Computed values

TlAuI2 (No. 12) (+1% uniaxial strain along [001]) was studied in DFT (r2SCAN) (remark: doubtful: two programs disagree under PBEsol), where its unit-cell parameter a equals 9.320 Å. MgMnCo2 (P4/mmm) (-2.25% biaxial strain in the (001) plane) was studied in DFT (r2SCAN), where its unit-cell parameter a equals 2.799 Å, its c-axis length equals 6.242 Å, its density equals 6.696 g/cc, its nearest-neighbor distance averaged over all atoms equals 2.458 Å, its shortest center-to-vertex distance in the Co coordination polyhedron equals 2.391 Å and its distance from Co to its farthest first-shell neighbor equals 2.799 Å. orthorhombic barium disilicide (No. 62) was studied in DFT (r2SCAN), where its unit-cell parameter a equals 9.049 Å, its unit-cell parameter b equals 6.752 Å, its c-axis length equals 11.60 Å, its density equals 3.627 g/cc, its nearest-neighbor distance averaged over all atoms equals 2.732 Å and its shortest center-to-vertex distance in the Si coordination polyhedron equals 2.386 Å. Measurements on it find a = 8.92, b = 6.75, c = 11.57 Å (diffraction, on the paper's own axes) and a density of 3.54 g/cm³ (orthorhombic BaSi2 type). GeSi2 (No. 156) was studied in DFT (r2SCAN), where its unit-cell parameter a equals 3.895 Å, its c-axis length equals 9.537 Å, its density equals 3.413 g/cc, its nearest-neighbor distance averaged over all atoms equals 2.375 Å, its shortest center-to-vertex distance in the Si coordination polyhedron equals 2.351 Å and its distance from Si to its farthest first-shell neighbor equals 2.406 Å. Within DFT (r2SCAN), AgHg2BSe4 (I-4) (+1.6% biaxial strain in the (001) plane) is found to have a unit-cell parameter a of 5.901 Å, a c-axis length of 11.20 Å, a density of 7.120 g/cc, a nearest-neighbor distance averaged over all atoms of 2.309 Å, a shortest center-to-vertex distance in the Hg coordination polyhedron of 2.676 Å and a distance from Hg to its farthest first-shell neighbor of 2.764 Å. AlScN2 (No. 12) (+3% biaxial strain in the (100) plane) was studied in DFT (r2SCAN), where its unit-cell parameter a equals 15.66 Å, its unit-cell parameter b equals 3.124 Å, its c-axis length equals 5.445 Å, its density equals 3.973 g/cc, its nearest-neighbor distance averaged over all atoms equals 2.128 Å and its shortest center-to-vertex distance in the Al coordination polyhedron equals 2.065 Å. MgCd2S3 (No. 156) (+1.2% biaxial strain in the (0001) plane) was studied in DFT (PBEsol), where its unit-cell parameter a equals 4.135 Å, its c-axis length equals 9.867 Å, its density equals 3.925 g/cc, its nearest-neighbor distance averaged over all atoms equals 2.494 Å, its shortest center-to-vertex distance in the Cd coordination polyhedron equals 2.528 Å and its distance from Cd to its farthest first-shell neighbor equals 2.534 Å. Within DFT (r2SCAN), Y3ScC2Se2 (No. 156) is found to have a unit-cell parameter a of 3.705 Å, a c-axis length of 13.01 Å, a density of 5.300 g/cc and a nearest-neighbor distance averaged over all atoms of 2.589 Å. SrZnC2O6 (R-3) was studied in DFT (r2SCAN), where its unit-cell parameter a equals 4.907 Å, its c-axis length equals 16.63 Å, its density equals 3.922 g/cc, its nearest-neighbor distance averaged over all atoms equals 1.492 Å, its shortest center-to-vertex distance in the Sr coordination polyhedron equals 2.534 Å and its distance from Sr to its farthest first-shell neighbor equals 2.534 Å. Y2NiZnSi2 (No. 25) was studied in DFT (r2SCAN), where its unit-cell parameter a equals 4.000 Å, its unit-cell parameter b equals 4.074 Å, its c-axis length equals 6.977 Å, its density equals 5.230 g/cc and its nearest-neighbor distance averaged over all atoms equals 2.528 Å. CdZn4S3Te2 (No. 160) was studied in hybrid DFT (HSE06), where its unit-cell parameter a equals 4.108 Å, its c-axis length equals 50.43 Å, its density equals 4.904 g/cc, its nearest-neighbor distance averaged over all atoms equals 2.422 Å, its shortest center-to-vertex distance in the Te coordination polyhedron equals 2.589 Å and its distance from Te to its farthest first-shell neighbor equals 2.818 Å. Within hybrid DFT (HSE06), YScGe2O7 (No. 5) is found to have a unit-cell parameter a of 6.794 Å, a unit-cell parameter b of 8.859 Å, a c-axis length of 4.896 Å, a density of 4.502 g/cc, a nearest-neighbor distance averaged over all atoms of 1.820 Å and a β (conventional cell) of 101.8 deg. TiNb (I4/mmm) was studied in DFT (r2SCAN), where its unit-cell parameter a equals 4.652 Å, its c-axis length equals 12.97 Å, its density equals 6.660 g/cc and its nearest-neighbor distance averaged over all atoms equals 2.816 Å. Within DFT (r2SCAN), Na4BaAs2 (No. 166) is found to have a unit-cell parameter a of 4.994 Å, a c-axis length of 26.20 Å, a density of 3.337 g/cc and a nearest-neighbor distance averaged over all atoms of 3.017 Å. manganese(II) hexafluorotitanate (No. 225) (-1% uniaxial strain along [111]) was studied in hybrid DFT (HSE06), where its unit-cell parameter a equals 7.949 Å, its density equals 2.868 g/cc, its nearest-neighbor distance averaged over all atoms equals 1.895 Å, its shortest center-to-vertex distance in the Ti coordination polyhedron equals 1.864 Å, its distance from Ti to its farthest first-shell neighbor equals 1.864 Å and its average lateral strain equals 0.411 %. In experiments on unstrained MnTiF6 (VF3 type, R-3c), the density is 3.09 g/cm³ (powder, X-ray density). BeZnGe2As4 (I-4) (-1% uniaxial strain along [110]) was studied in hybrid DFT (HSE06), where its unit-cell parameter a equals 5.512 Å, its c-axis length equals 11.11 Å, its density equals 5.113 g/cc, its nearest-neighbor distance averaged over all atoms equals 2.330 Å, its shortest center-to-vertex distance in the As coordination polyhedron equals 2.263 Å and its distance from As to its farthest first-shell neighbor equals 2.451 Å. Mg4ZnS3Se2 (No. 160) (-0.5% biaxial strain in the (0001) plane) was studied in DFT (r2SCAN), where its unit-cell parameter a equals 4.024 Å, its c-axis length equals 49.76 Å, its density equals 2.976 g/cc, its nearest-neighbor distance averaged over all atoms equals 2.438 Å, its shortest center-to-vertex distance in the S coordination polyhedron equals 2.333 Å and its distance from S to its farthest first-shell neighbor equals 2.458 Å. Within DFT (r2SCAN), o-hafnia (No. 29) (-4.5% uniaxial strain along [001]) is found to have a unit-cell parameter a of 5.269 Å, a unit-cell parameter b of 5.060 Å, a c-axis length of 4.811 Å, a density of 10.90 g/cc, a nearest-neighbor distance averaged over all atoms of 2.048 Å and a shortest center-to-vertex distance in the O coordination polyhedron of 2.025 Å. In the lab, unstrained HfO2 (phase not stated) shows a density of 10.108 g/cm³ (X-ray diffraction). Within DFT (PBEsol), lead(IV) oxide (No. 58) (at 3 GPa) is found to have a unit-cell parameter a of 4.909 Å, a unit-cell parameter b of 4.960 Å, a c-axis length of 3.398 Å, a density of 9.601 g/cc, a nearest-neighbor distance averaged over all atoms of 2.155 Å and a shortest center-to-vertex distance in the Pb coordination polyhedron of 2.155 Å. In experiments on PbO2 (plattnerite (rutile type), P42/mnm) at ambient pressure, the density is 9.42 g/cm³. Within DFT (PBEsol), La6Tl3In (No. 25) is found to have a unit-cell parameter a of 5.199 Å, a c-axis length of 7.358 Å, a density of 8.341 g/cc and a nearest-neighbor distance averaged over all atoms of 3.113 Å. CuIn (No. 194) (+3% uniaxial strain along [1-100]) was studied in DFT (r2SCAN), where its unit-cell parameter a equals 4.249 Å, its density equals 7.929 g/cc, its nearest-neighbor distance averaged over all atoms equals 2.583 Å, its distance from Cu to its farthest first-shell neighbor equals 2.721 Å and its average lateral strain equals -1.250 %. Within DFT (r2SCAN), K2Li2SeTe (P4mm) is found to have a unit-cell parameter a of 4.659 Å, a c-axis length of 7.508 Å, a density of 3.043 g/cc and a nearest-neighbor distance averaged over all atoms of 2.943 Å. Within DFT (r2SCAN), SnGeSi2O8 (P2/m) is found to have a unit-cell parameter a of 4.378 Å, a unit-cell parameter b of 2.862 Å, a c-axis length of 8.814 Å, a density of 5.647 g/cc, a nearest-neighbor distance averaged over all atoms of 1.819 Å and a β (conventional cell) of 90.89 deg. Within DFT (PBEsol), YMn2O6 (P-31m) is found to have a unit-cell parameter a of 4.861 Å, a c-axis length of 4.836 Å, a density of 4.946 g/cc and a nearest-neighbor distance averaged over all atoms of 1.901 Å.